How well do first-principles methods describe C10H11NTe (P-1)?

Volume: experiment: 11.24 Å³/atom (294 K, diffraction) | calculated: r2SCAN+D3(BJ) 10.42 Å³/atom; rVV10 10.42 Å³/atom; r2SCAN+D4+SOC 10.54 Å³/atom; r2SCAN+rVV10 10.38 Å³/atom